| compound | experiment | theory | result |
|---|---|---|---|
| D022 vanadium trialuminide | - | r²SCAN | average v_F 2.342 10⁵ m/s |
| NaCl-type indium monotelluride | a = 6.177 Å (298 K); InTe (I4/mcm): density 6.29 g/cm³ (298 K) | GGA-PBEsol | unit-cell parameter a 6.160 Å; theoretical density 6.890 g/cc; mean NN distance 3.080 Å |